Formula, Space group, System, Theory, Result, experiment
SrSc2O4, Fd-3m, on the lattice of CaSc2O4, DFT (LDA), calculated smallest direct gap 3.948 eV, -
ordered MgSn0.5Ge0.5S3, R3, -, MS2, calculated smallest direct gap 1.709 eV, -
Ba2InPO6, Fm-3m, +0.75% biaxial strain in the (001) plane, DFT-HSE06, calculated smallest direct gap 2.192 eV; E(ε) − E(0) 1.176 meV atom⁻¹; half-trace of the in-plane stress tensor (compression negative) 2.025 GPa, -
ordered MoS1.75Se0.25, Cm, -, HISS, calculated smallest direct gap 1.861 eV, -
ordered Sc0.5Al0.5N, P4/mmm, +1.2% biaxial strain in the (001) plane, DD-r2SCANH, calculated smallest direct gap 1.865 eV, -
w-BN, P63mc, -2.4% uniaxial strain along [11-20], DD-r2SCANH, calculated smallest direct gap 10.66 eV, "BN (hexagonal (layered), P63/mmc): smallest direct gap 6.42 eV (film, 300 K, photocurrent excitation spectroscopy)"
MgS, R3m, on the lattice of MgSe, DD-RSH-CAM, calculated smallest direct gap 4.608 eV, -
I4Si, I-42m, -, HSE06+D3, calculated smallest direct gap 3.843 eV, -
wurtzite TeZn, -, "+2.4% biaxial strain in the (0001) plane, other dimensions held", DFT-HSE06, calculated smallest direct gap 2.038 eV, "TeZn (P63mc): band gap 2.3 eV (nanostructure, micro-photoluminescence of single nanowires at room temperature)"
CSi, P-6m2, -2% uniaxial strain along [0001], HSE12, calculated smallest direct gap 3.023 eV, "unstrained CSi (3C, F-43m): smallest direct gap 6.0 eV (298 K)"
MgZrN2, Pnma, on the lattice of MgTiN2, DFT-HSE06, calculated smallest direct gap 2.362 eV, -
Al3N6Sc2Y, P3m1, -, DFT-r2SCAN, calculated smallest direct gap 1.752 eV, -
GaLiSi, P63/mmc, -, DFT-HSE06, calculated smallest direct gap 0.959 eV, -
AlB5N6, P3m1, -, DD-RSH-CAM, calculated smallest direct gap 7.222 eV, -
Al4As4SeZn, R3m, -, DFT (LDA), calculated smallest direct gap 1.488 eV, -
RuAsTe, P21/c, -, DD-RSH-CAM+SOC, calculated smallest direct gap 1.688 eV, -
ordered Cs0.5Rb0.5HI2, I422, -, SOGGA11-X, calculated smallest direct gap 5.995 eV, -
HI2K, I4/mcm, -1.5% biaxial strain in the (001) plane, vdW-DF3-opt1, calculated smallest direct gap 3.799 eV, -
MgHg2Te3, Cmc21, -, DFT-HSE06, calculated smallest direct gap 1.071 eV; harmonic average of the effective mass of holes over crystal directions 0.224 mₑ, -
AgO4TaTl2, Cm, -, N12, calculated smallest direct gap 2.600 eV, -
As2Li3Lu, P-3m1, -, DFT-HSE06, calculated smallest direct gap 1.994 eV, -
ordered Ga0.5Al0.5N, Pmmn, "-3% biaxial strain in the (100) plane, other dimensions held", GW (G0W0@HSE06), calculated smallest direct gap 4.511 eV, -
stannite Cu2MgS4Sn, -, -, DFT-HSE06, calculated smallest direct gap 1.519 eV, band gap 1.6 eV
O8ScV2Y, I-4, "+1.5% biaxial strain in the (001) plane, other dimensions held", DFT (LDA), calculated smallest direct gap 2.447 eV, -